Calculations on P_B^{×} in cristobalite-type BPO4 (vs. pure elements, 30 atoms/cell) with DFT-r2SCAN yield an energy of formation of 5.83 eV.
Calculations on SrBa2Si6 (space group C2/m) with MACE-MPA-0 (machine-learned potential) yield a shear modulus (VRH average) of 30.24 GPa, a Young's modulus (Voigt–Reuss–Hill average) of 76.67 GPa, a polycrystalline Poisson's ratio ν (Hill average) of 0.268, a longitudinal wave velocity of the polycrystalline aggregate of 4.918 km s⁻¹, a transverse wave speed cT in a polycrystalline solid of 2.770 km s⁻¹ and a Debye temperature from elastic wave velocities of 314.4 K.
With DFT-PBE, we obtain for the Ge3C(11-20) surface (space group P6_3mc) (5.5 Å slab) a surface formation energy of 0.63 J m⁻².
With optB88-vdW, we obtain for Pb_Al in B1 AlN (1 in every 27 substituted) (remark: doubtful: it includes the strain energy of another functional's geometry) an energy of substitution of 10.13 eV.
Calculations on HgGeSe2 (space group Pmn2_1) with LAK (remark: doubtful: the k-points may have missed a band edge, or a crossing of bands) yield an average electron effective mass of 0.21 mₑ.
Calculations on the In3NAs2(11-20) surface (space group P3m1) (4.0 Å slab) with DFT (LDA) yield a surface formation energy of 0.40 J m⁻².
Calculations on the ordered PbS0.5Se0.5(11-20) surface (space group R-3m) (4.3 Å slab) with DFT-PBE yield a surface formation energy of 0.18 J m⁻².
Calculations on the (11-20) surface of InGaMgO4 (space group R3m) (5.0 Å film) with PBE+D3 yield an ionisation energy of 5.72 eV.
With DFT-PBEsol, we obtain for Co3Ta (space group R-3m) a cell length a of 5.089 angstrom, a c-axis lattice parameter of 18.50 angstrom, a density of 12.88 g/cm^3, an average nearest-neighbour interatomic distance of 2.457 angstrom and a minimum atomic pair distance r_min of 2.400 angstrom. In experiments on Co3Ta (R-3m), a = 5.186, c = 18.87 Å (diffraction). In experiments on Co3Ta (α, Cu3Au type, Pm-3m), the density is 12.25 g/cm³ (X-ray density, metastable phase, X-ray diffraction).
With HSE06@PBE, we obtain for a (110) film of InSb (about 9 Å thick, with As for the outermost Sb) a computed minimum direct band gap of 0.948 eV.
Calculations on the ordered Mg0.5Cd0.5S(11-20) surface (space group P3m1) (12.2 Å slab) with PBE+D3 yield an electron affinity (EA) of 3.88 eV.
With HSE06@PBE, we obtain for a sheet of BiSbSeTe2 (space group C2/m) (2 layers) a computed minimum direct band gap of 0.748 eV.
Calculations on InNi2Sb (space group Pmn2_1) with vdW-DF (remark: doubtful: it relaxed to a cell whose proportions differ from the given one's by over 8%) yield a formation energy of 0.00 eV atom⁻¹.
Calculations on a neutral Ta vacancy in TaSiCSn (space group Pmm2) (32-atom cell) with DFT-PBEsol yield a D(E) averaged from about 0.4 eV below to about 0.4 eV above EF of 0.506 states/eV per atom.
Calculations on V_S^{×} (site 3 of 3) in Cd5MgS3Se3 (space group Pm) (vs. pure elements, 24 atoms/cell) with DFT-PBEsol yield an energy of formation of 2.75 eV.
With PBE+D3(BJ), we obtain for a sheet of Sb4SSeTe4 (space group Pm) (1 layer) an energy of cleavage of 0.46 J m⁻².
With DFT (LDA), we obtain for VZrAs2Cl2 (space group Pm) (remark: doubtful: it includes the strain energy of another functional's geometry) a formation energy of -0.83 eV atom⁻¹.
Calculations on CrMoW2N4 (space group Cm) with DFT-r2SCAN yield a D(E) averaged from about 0.2 eV below to about 0.2 eV above EF of 0.441 states/eV per atom, a spin polarization near EF of 14.93 % and a maximum local spin moment of 2.131 μB.
Calculations on α-LiAlO2 (space group R-3m) with DFT-PBEsol yield a computed VBM–CBM gap of 6.15 eV.
With AM05, we obtain for MgCdO2 (space group P3m1) an average electron effective mass of 0.19 mₑ.
With PET-OMAD-S (machine-learned potential), we obtain for Si_P (site 2 of 2) in ordered InP0.4As0.6 (space group Cm) (1 in every 6 substituted) an energy of substitution of 1.34 eV.
Calculations on NiPt2Te3 (space group C2/m) with DFT-PBEsol yield a computed VBM–CBM gap of 0.00 eV.
Calculations on Ba_Hf^{×} in BaHfSbBi (space group R3m) (vs. pure elements, 28 atoms/cell) with DFT-PBEsol (remark: doubtful: it includes the strain energy of another functional's geometry) yield an energy of formation of -0.98 eV.
With DFT-PBE, we obtain for a sheet of HfSSe an electron affinity (EA) of 4.94 eV.